DFT results

formula & space group & system & measured & functional & remark & V/N [Å³/atom] \\
\hline
orthorhombic BaSi$_2$ & Pnma & +1.2% biaxial strain in the (100) plane & unstrained BaSi2 (Pnma): volume 29.03 Å³/atom (diffraction) & MACE-MPA-0+D3(BJ) (machine-learned potential) & - & 28 \\
CrAg3Se4 & P-43m & - & - & MACE-MPA-0 (machine-learned potential) & - & 32 \\
Sn$_2$ZrPbO$_6$ & P4mm & at 2.5 GPa & - & DFT-r2SCAN & - & 14 \\
ZnPb4SeTe4 & Imm2 & - & - & DFT-r2SCAN & - & 42 \\
HfNbMo$_2$N$_4$ & P3m1 & - & - & DFT-r2SCAN & - & 11 \\
Ag$_8$Ni & I4/mmm & - & - & DFT-HSE06 & - & 17 \\
In$_3$Te$_2$S$_2$ & C2/m & - & - & DFT-PBEsol & - & 28 \\
YSn$_2$N$_3$ & I4/mmm & - & - & DFT-r2SCAN & - & 14 \\
Sc$_4$ZrFe$_5$ & P4/mmm & at 4 GPa & - & r²SCAN+rVV10 & doubtful & 16 \\
Mg3S2Se & Cm & - & - & TM & - & 23 \\
Fe$_3$Sn$_2$Ge & P6/mmm & spins parallel & - & DFT (LDA) & - & 16 \\
Ge$_7$Si & P-4m2 & +1% uniaxial strain along [100] & - & DFT (LDA) & - & 22 \\
C$_{13}$H$_{11}$Br$_2$N$_2$Sb & Cm & at 8 GPa & C13H11Br2N2Sb (Cm) at ambient pressure: volume 12.23 Å³/atom (120 K, diffraction) & BEEF-vdW & doubtful: the cell isn't fully relaxed & 10 \\
hexagonal Rb2AgCuTe2 & P-6m2, no. 187 & - & - & DFT-PBEsol & - & 32 \\
In4B2N3As3 & P3m1 & - & - & DFT-r2SCAN & - & 17 \\
Nb2Pt2Se5Te3 & P3m1 & - & - & rVV10 & - & 25 \\